Calculated properties

We ran LDA+U on ScCu2AlO4 (P-3m1, #164) (same cell size and shape as ScCu2GaO4) and found that its calculated VBM–CBM gap is 2.1 eV.
We ran PBE0 on LaLuO3 (lanthanum lutetium oxide) (P3m1, #156) and found that its calculated VBM–CBM gap is 6.5 eV. Experimentally, LaLuO3 (Pnma) has an optical gap of 5.6 eV (at an unstated temperature, on a single crystal).
We ran HSE06@PBE on a 2D slab of MoSSe (biaxial strain ε∥ = +1%) and found that its calculated VBM–CBM gap is 1.9 eV.
We ran HSE03 on AgCrHfS4 (P2/m, #10) (-0.8% axial strain in the [100] direction) and found that its calculated VBM–CBM gap is 0.9 eV.
When BN (boron nitride) (Fmm2, #42) ((010) plane strained biaxially by +2.4%, remaining dimensions unchanged) is calculated with HSE06@PBE, the calculated VBM–CBM gap is 4.5 eV. In experiments on unstrained BN (phase not stated), the band gap is 6.0 eV.
We ran r2SCAN meta-GGA on kyanite (Al2SiO5) (P-1) and found that its calculated VBM–CBM gap is 6.1 eV. Experiment gives Al2SiO5 (P-1) a band gap of 9.4 eV (kyanite, 300 K, normal-incidence specular reflectance).
We ran PBE0+D3(BJ) on YAlGa6N8 (C2/m, #12) and found that its calculated VBM–CBM gap is 2.1 eV.
We ran DFT (PBEsol) on SnCdSeTe (P4/mmm, #123) and found that its calculated VBM–CBM gap is 0.0 eV.
When Ga4AsSb3 (Amm2, #38) (+1% [010] uniaxial strain, lateral dimensions fixed) is calculated with PBE+D4, the calculated VBM–CBM gap is 0.0 eV. Experimentally, unstrained GaAs0.25Sb0.75 (alloy, F-43m) has a band gap of 0.68 eV (polycrystal, 300 K, optical).
When Sn2InTaO6 (P4/mmm, #123) (same cell size and shape as Pb2InTaO6) is calculated with vdW-DF-cx, the calculated VBM–CBM gap is 1.5 eV.
We ran DFT-LDA on Mg6S3SeTe2 (P3m1, #156) and found that its calculated VBM–CBM gap is 1.1 eV.
We ran HSE06 hybrid DFT on PbSn4Te5 (I4/mmm, #139) and found that its calculated VBM–CBM gap is 0.2 eV.
We ran PBE0 on LiBiV4O12 (P-1, #2) (P = 5 GPa) and found that its calculated VBM–CBM gap is 3.2 eV.
When LiCuS (P6_3/mmc, #194) ((0001) in-plane biaxial strain of +3%) is calculated with GW (G0W0 from PBE), the calculated VBM–CBM gap is 1.0 eV. Experiment gives LiCuS (phase not stated) an optical gap of 2.5 eV (forbidden direct transition assumed, sputtered film, optical transmission and reflection).
When CdCuAl4O8 (F-43m, #216) is calculated with DFT (PBE), the calculated VBM–CBM gap is 0.0 eV.
We ran DFT (PBEsol) on MnCl2 (manganese(II) chloride) (C2/m, #12) ((001) in-plane biaxial strain of +2.4%) and found that its calculated VBM–CBM gap is 1.9 eV.
We ran SCAN on PbTaTe3 (P6_3/mmc, #194) and found that its calculated VBM–CBM gap is 0.0 eV.
We ran HSE06@PBE on CsBaI3 (Pnma, #62) (-2.25% axial strain in the [001] direction) and found that its calculated VBM–CBM gap is 4.7 eV.
When ZnZr2 (I4/mmm, #139) (same cell size and shape as AuZr2) is calculated with r2SCAN meta-GGA, the calculated VBM–CBM gap is 0.0 eV.
We ran DFT-LDA on Li4GeCO6 (C2, #5) (P = 16 GPa) and found that its calculated VBM–CBM gap is 4.4 eV.
We ran GW (G0W0 from PBE) on WMoSe4 (P-6m2, #187) ((0001) plane strained biaxially by +2.4%, remaining dimensions unchanged) (remark: doubtful) and found that its calculated VBM–CBM gap is 0.8 eV. As measured, Mo0.5W0.5Se2 (monolayer, P63/mmc) has an optical gap of 1.57 eV (monolayer, 300 K, photoluminescence).
We ran DFT (PBE) on alpha-manganese sulfate (spin-restricted) and found that its calculated VBM–CBM gap is 0.0 eV.
We ran HSE06@PBE on Zn3As2S2Cl8 (C2/m) (at 2 GPa) and found that its calculated VBM–CBM gap is 3.5 eV.
When As2O5 (arsenic pentoxide) (Fdd2, #43) is calculated with HSE06@PBE, the calculated VBM–CBM gap is 4.0 eV.